[QSGW] RbSc(SeO3)2 (space group P6_3mc), r2SCAN-optimized structure: calculated bandgap energy = 8.59 eV; vs lab value: optical gap 4.9 eV (298 K, UV-vis diffuse reflectance)
[BLYP] Tl4CdI6 (space group P4/mnc) (remark: it relaxed far from the starting structure): calculated bandgap energy = 2.29 eV; vs lab value: band gap 2.8 eV (direct)
[DFT-HSE06] Ba2SmInSe5 (space group Cmc2_1), structure from r2SCAN with the rVV10 vdW correction (remark: 4f levels left out): calculated bandgap energy = 1.97 eV
[PBE0] KSb (space group P21/c), on the r2SCAN+rVV10 structure: calculated bandgap energy = 1.86 eV; vs lab value: band gap 0.9 eV
[revPBE+D3] RbFeMo2O8 (space group P-3m1) (remark: D3 may have made this false): calculated bandgap energy = 1.25 eV
[SCAN] Na2Ti3O7 (space group P21/m): calculated bandgap energy = 3.59 eV; vs lab value: optical gap 3.7 eV (pristine, undoped, UV-vis diffuse reflectance)
[r2SCAN+D4] hexagonal La2O3 (space group P-3m1): calculated bandgap energy = 4.23 eV; vs lab value: band gap 5.4 eV (single crystal, optical absorption edge)
[r2SCANh] Bi3O4Cl (space group C2/c), on the r2SCAN structure: calculated bandgap energy = 3.64 eV; vs lab value: band gap 3.16 eV (powder, optical absorption edge)
[DFT-HSE06] chalcopyrite CuAlSe2: calculated bandgap energy = 2.28 eV; vs lab value: band gap 2.7 eV (chalcopyrite, 298 K)
[vdW-DF-cx] K3Ta2AsSe11 (space group Cc): calculated bandgap energy = 1.06 eV
[HSEsol] SrMg3SiN4 (space group I4_1/a): calculated bandgap energy = 3.86 eV; vs lab value: band gap 3.9 eV (approximate)
[HSEsol] B1 YbTe: calculated bandgap energy = 1.11 eV; vs lab value: band gap 1.75 eV (upper end of a quoted experimental range)
[DD-RSH-CAM with spin-orbit coupling] Pb2NbO2(SeO3)2Cl (space group P2_1), r2SCAN-optimized structure: calculated bandgap energy = 4.65 eV; vs lab value: Pb2NbO2(SeO3)2Cl (monoclinic): band gap 3.67 eV
[G0W0@PBE] CsErZnTe3 (space group Cmcm), on the r2SCAN+rVV10 structure (remark: 4f levels left out): calculated bandgap energy = 2.49 eV; vs lab value: band gap 2.12 eV (orthorhombic, approximate)
[PBEsol-1/2] CaZnOS (space group P6_3mc), r2SCAN-optimized structure: calculated bandgap energy = 4.65 eV; vs lab value: band gap 3.7 eV (hexagonal)
[DFT-PBE] GaF3 (space group R-3c): calculated bandgap energy = 4.69 eV; vs lab value: band gap 9.8 eV
[QSGW with the vertex] Aurivillius-phase SrBi2Nb2O9 (space group Cmc2_1), r2SCAN-optimized structure: calculated bandgap energy = 4.56 eV; vs lab value: band gap 3.43 eV (orthorhombic)
[DFT-r2SCAN] monoclinic B2S3 (space group P21/c): calculated bandgap energy = 2.55 eV; vs lab value: B2S3 (phase not stated): band gap 3.7 eV
[B3LYP] K2S (space group Fm-3m), on the r2SCAN+rVV10 structure: calculated bandgap energy = 3.72 eV
[DFT-PBEsol] Ga2SnGeS6 (space group Fdd2): calculated bandgap energy = 1.18 eV
[G0W0@r2SCAN] Ga4SnSe7 (space group Pc), structure from r2SCAN with the rVV10 vdW correction: calculated bandgap energy = 3.00 eV; vs lab value: band gap 2.55 eV
[vdW-DF-cx] monoclinic CrS: calculated bandgap energy = 0.00 eV
[HSEsol] zinc-blende GaAs: calculated bandgap energy = 1.42 eV; vs lab value: band gap 1.42 eV (sphalerite, 298 K)
[PBE+D3] LiBa4Ga5Se12 (space group P-421c): calculated bandgap energy = 1.88 eV
[r2SCAN+D4] Na2IrO3 (space group C2/m): calculated bandgap energy = 0.00 eV; vs lab value: band gap 0.42 eV (Mott gap, approximate)
[PBE0] GdFeO3-type BaZrS3: calculated bandgap energy = 2.47 eV; vs lab value: band gap 1.78 eV (powder, diffuse reflectance)
[vdW-DF2] MnSiO3 (space group P21/c): calculated bandgap energy = 1.89 eV
[DD-r2SCANH with spin-orbit coupling] La3CuO2S3 (space group Pnma), r2SCAN-optimized structure: calculated bandgap energy = 2.09 eV
[G0W0@HSE06] Cd4As2Br3 (space group Pa-3), structure from r2SCAN with the rVV10 vdW correction: calculated bandgap energy = 2.32 eV
[vdW-DF3-opt2] CeRhAs (space group Pnma): calculated bandgap energy = 0.00 eV
[DFT-r2SCAN] Cd2SiO4 (space group Fddd): calculated bandgap energy = 2.17 eV
[r2SCAN+D4] X2 phase Y2SiO5: calculated bandgap energy = 5.51 eV; vs lab value: optical gap 6.69 eV (8 K)